Task: estimate the r2SCAN+D3 result for nickel tungstate in P2/c, No. 13.
Answer: spin moment of nickel 1.63 Bohr magnetons
In experiments on NiWO4 (P2/c), the ordered moment is 2.25 μB (for Ni, by neutron diffraction, on a single crystal).

Q: What does BLYP give for CuAl2-type NiZr$_2$?
A: The spin moment of nickel is 0.00 Bohr magnetons.

Q: What does r2SCAN meta-GGA give for pyrite-type nickel diselenide?
A: The spin moment of nickel is 1.22 Bohr magnetons.

Q: What does r2SCAN+D4 give for AlTiNi$_2$ in Fm-3m, No. 225?
A: The spin moment of nickel is 0.00 Bohr magnetons.

Q: What does r2SCAN0 give for Heusler AlHfNi$_2$?
A: The spin moment of nickel is 0.00 Bohr magnetons.

Q: What does vdW-DF2 give for cubic perovskite potassium nickel trifluoride?
A: The spin moment of nickel is 1.58 Bohr magnetons.
As measured, KNiF3 (Pm-3m) has an ordered moment of 2.2 μB (perovskite, for Ni).

Q: What does RPBE give for nickel(II) sulfate in Cmcm, No. 63?
A: The spin moment of nickel is 1.60 Bohr magnetons.
In experiments on it, the ordered moment is 2.1 μB (CrVO4 type, for Ni, neutron diffraction).

Task: estimate the r2SCAN+D4 result for Ni3S2 in R32.
Answer: spin moment of nickel 0.00 Bohr magnetons

Task: estimate the r2SCAN+rVV10 result for Ni$_3$Ta in P2$_1$/m, No. 11.
Answer: spin moment of nickel 0.00 Bohr magnetons

Task: estimate the PBE0 result for gamma-Ni$_{31}$Si$_{12}$.
Answer: spin moment of nickel 0.00 Bohr magnetons

Task: estimate the BEEF-vdW result for Ni in Fm-3m.
Answer: spin moment of nickel 0.71 Bohr magnetons
As measured, it has an ordered moment of 0.6 μB (fcc, for Ni, 0 K, neutron diffraction).

Task: estimate the HSE06+D3 result for Li3NiCoMnO6 in C2.
Answer: spin moment of nickel 1.67 Bohr magnetons and spin moment of manganese 2.62 Bohr magnetons

Q: What does GGA-PBE give for O'3-sodium nickel oxide?
A: The spin moment of nickel is 0.71 Bohr magnetons.
In experiments on it, the ordered moment is 1 μB (monoclinic Jahn-Teller distorted layered structure, powder, for Ni, neutron diffraction).

Task: estimate the vdW-DF3-opt2 result for CdI2-type nickel ditelluride.
Answer: spin moment of nickel 0.00 Bohr magnetons

Q: What does vdW-DF2 give for beta-nickel(II) sulfide?
A: The spin moment of nickel is 0.00 Bohr magnetons.
Experiment gives NiS (P63/mmc) an ordered moment of 1.66 μB (for Ni, 4.2 K, neutron powder diffraction).

Q: What does BEEF-vdW give for Ni2MnIn in Fm-3m?
A: The spin moment of nickel is 0.35 Bohr magnetons and the spin moment of manganese is 3.69 Bohr magnetons.
Measurements on Ni2MnIn (Fm-3m) find an ordered moment of 0.2 μB (for Ni, 50 K, neutron powder diffraction) and an ordered moment of 3.7 μB (for Mn, 15 K, XMCD).